Simulation summary

crystal & space group & system & method & result & measured \\
\hline
NaAg$_2$ & Fd$\bar{3}$m & - & DFT-r2SCAN & room-temperature resistivity 6.1 μΩ·cm & - \\
Cu3PSe4 & Pmn21 & - & DFT-HSE06 & calculated minimum direct band gap 1.10 eV & band gap 1.35 eV (optical band gap) \\
BiTeI & Pnma & - & r2SCAN+rVV10 & calculated band-gap energy 1.39 eV & BiTeI (P3m1): optical gap 0.45 eV (295 K, indirect edge, includes energy of participating phonon, absorption edge) \\
CsCu3S3 & P-62m & - & r2SCAN+rVV10 & calculated band-gap energy 0.00 eV & - \\
α-NaOH & Cmcm & - & HSE06+D3 & calculated band-gap energy 5.07 eV & - \\
Cs2Se3 & Cmc21 & - & DFT-r2SCAN & net magnetic moment μ 0.00 μ_B/atom & - \\
layered LiRhO$_2$ & - & temperature: 300 & DFT-r2SCAN & τ$_{4ph}$⁻¹/τ$_{tot}$⁻¹ for heat-carrying modes (r2SCAN-BTE, T = 300 K) 33 %; phonon mean free path at which the normalized cumulative κ$_L$ reaches 0.5 (BTE with r2SCAN, T = 300 K) 7.8 nm; increase in κ$_L$ from natural abundance to isotopically pure at 300 K in r2SCAN 0.4 % & - \\
BiSn$_2$Te$_2$ & I4/mmm & - & DFT-r2SCAN & width of the energy window where the principal components of Re ε differ in sign 0.00 eV; CIELAB chroma 2; L* colour parameter 89; color coordinate a* 2; CIE 1976 colour parameter b* -1; fraction of incident solar radiation absorbed by a flat surface 26 % & - \\